Simulation summary

We ran r2SCAN on 2H-AgGaO2 [P63/mmc] (at 300 K) and found that its lattice contribution to the thermal conductivity parallel to a is 21 W/m·K, its lattice thermal conductivity along the b axis is 21 W/m·K and its lattice part of the thermal conductivity along c is 29 W/m·K.

We ran r2SCAN on cubic HfB₁₂ [Fm3̄m] (temp. 600 K) (remark: metallic, and in good metals electrons carry most of the heat; by r2SCAN, their part is 25 W/(m K) at 300 K; the lattice part leaves out scattering by electrons, so may be too high) and found that its κL is 5.7 W/m·K, its kL (no isotope scattering) is 5.9 W/m·K, its phonon thermal conductivity for a grain size of 100 nm is 5.5 W/m·K, its lattice heat diffusivity is 1.3 mm²/s, its isochoric heat capacity Cv is 4.34 MJ/(m³ K) and its heat-capacity-weighted relative anharmonic linewidth (% of phonon frequency) is 6.2.

We ran r2SCAN on hexagonal Na₃Ca₃GaP₄ [P6₃mc] (temp. 300 K) and found that its κL is 1.8 W/m·K, its kL (no isotope scattering) is 1.8 W/m·K, its phonon thermal conductivity for a grain size of 100 nm is 1.4 W/m·K, its lattice heat diffusivity is 1.1 mm²/s, its isochoric heat capacity Cv is 1.66 MJ/(m³ K) and its heat-capacity-weighted relative anharmonic linewidth (% of phonon frequency) is 3.0.

We ran r2SCAN+U on YMn3(BO3)4 [R3] (at 300 K) and found that its lattice contribution to the thermal conductivity parallel to a is 3.7 W/m·K, its lattice thermal conductivity along the b axis is 3.7 W/m·K and its lattice part of the thermal conductivity along c is 4.0 W/m·K.

We ran r2SCAN+rVV10 on orthorhombic SrGaAs [Pnma] (temp. 600 K) (remark: metallic, and in good metals electrons carry most of the heat; the lattice part leaves out scattering by electrons, so may be too high) and found that its lattice contribution to the thermal conductivity parallel to a is 1.4 W/m·K, its lattice thermal conductivity along the b axis is 2.1 W/m·K and its lattice part of the thermal conductivity along c is 1.2 W/m·K.

When hexagonal ordered WSe₀.₅S₁.₅ [P6̄m2] (temp. 300 K) is calculated with r2SCAN+rVV10, the κL is 100 W/m·K, the kL (no isotope scattering) is 130 W/m·K, the phonon thermal conductivity for a grain size of 100 nm is 27 W/m·K, the lattice heat diffusivity is 53 mm²/s, the isochoric heat capacity Cv is 1.92 MJ/(m³ K) and the heat-capacity-weighted relative anharmonic linewidth (% of phonon frequency) is 0.15.

We ran r2SCAN on rhombohedral LaZnPO [R3̄m] (temp. 600 K) and found that its lattice contribution to the thermal conductivity parallel to a is 4.9 W/m·K, its lattice thermal conductivity along the b axis is 4.9 W/m·K and its lattice part of the thermal conductivity along c is 3.0 W/m·K.

We ran r2SCAN on MgCd2O3 [Cmc21] (at 300 K) and found that its κL is 8.8 W/m·K, its kL (no isotope scattering) is 9.1 W/m·K, its phonon thermal conductivity for a grain size of 100 nm is 4.9 W/m·K, its lattice heat diffusivity is 3.8 mm²/s, its isochoric heat capacity Cv is 2.30 MJ/(m³ K) and its heat-capacity-weighted relative anharmonic linewidth (% of phonon frequency) is 1.3.

When hexagonal Sr₃BiN [P6₃/mmc] (temp. 600 K) is calculated with r2SCAN+rVV10, the κL is 1.6 W/m·K, the kL (no isotope scattering) is 1.6 W/m·K, the phonon thermal conductivity for a grain size of 100 nm is 1.4 W/m·K, the lattice heat diffusivity is 1.1 mm²/s, the isochoric heat capacity Cv is 1.40 MJ/(m³ K) and the heat-capacity-weighted relative anharmonic linewidth (% of phonon frequency) is 5.7.

When tetragonal MgIrTaO₆ [P4₂nm] (temp. 600 K) is calculated with r2SCAN, the lattice contribution to the thermal conductivity parallel to a is 4.5 W/m·K, the lattice thermal conductivity along the b axis is 4.5 W/m·K and the lattice part of the thermal conductivity along c is 4.5 W/m·K.

We ran r2SCAN+rVV10 on CdAl4Sb4S [R3m] (at 600 K) and found that its κL is 5.3 W/m·K, its kL (no isotope scattering) is 5.4 W/m·K, its phonon thermal conductivity for a grain size of 100 nm is 3.3 W/m·K, its lattice heat diffusivity is 3.7 mm²/s, its isochoric heat capacity Cv is 1.43 MJ/(m³ K) and its heat-capacity-weighted relative anharmonic linewidth (% of phonon frequency) is 1.9.

We ran r2SCAN on ZnHfN2 [P3m1] (at 300 K) and found that its lattice contribution to the thermal conductivity parallel to a is 9.5 W/m·K, its lattice thermal conductivity along the b axis is 9.5 W/m·K and its lattice part of the thermal conductivity along c is 7.0 W/m·K.

When rhombohedral Ga₂(SeO₄)₃ [R3̄] (temp. 300 K) is calculated with r2SCAN, the κL is 1.5 W/m·K, the kL (no isotope scattering) is 1.5 W/m·K, the phonon thermal conductivity for a grain size of 100 nm is 1.3 W/m·K, the lattice heat diffusivity is 0.70 mm²/s, the isochoric heat capacity Cv is 2.18 MJ/(m³ K) and the heat-capacity-weighted relative anharmonic linewidth (% of phonon frequency) is 3.9.

When Sr2FeSbO6 [P21/c] (at 600 K) is calculated with r2SCAN+U, the lattice contribution to the thermal conductivity parallel to a is 1.9 W/m·K, the lattice thermal conductivity along the b axis is 1.9 W/m·K and the lattice part of the thermal conductivity along c is 1.8 W/m·K.

When tetragonal Ba₂ScHO₃ [I4mm] (temp. 300 K) is calculated with r2SCAN, the κL is 5.3 W/m·K, the kL (no isotope scattering) is 5.3 W/m·K, the phonon thermal conductivity for a grain size of 100 nm is 3.1 W/m·K, the lattice heat diffusivity is 2.7 mm²/s, the isochoric heat capacity Cv is 1.97 MJ/(m³ K) and the heat-capacity-weighted relative anharmonic linewidth (% of phonon frequency) is 3.2.

When rhombohedral ZnSe [R3m] (temp. 300 K) is calculated with r2SCAN, the κL is 15 W/m·K, the kL (no isotope scattering) is 16 W/m·K, the phonon thermal conductivity for a grain size of 100 nm is 7.1 W/m·K, the lattice heat diffusivity is 8.8 mm²/s, the isochoric heat capacity Cv is 1.73 MJ/(m³ K) and the heat-capacity-weighted relative anharmonic linewidth (% of phonon frequency) is 0.92. Experiment gives ZnSe (F-43m) a thermal conductivity of 19 W/(m K) (300 K).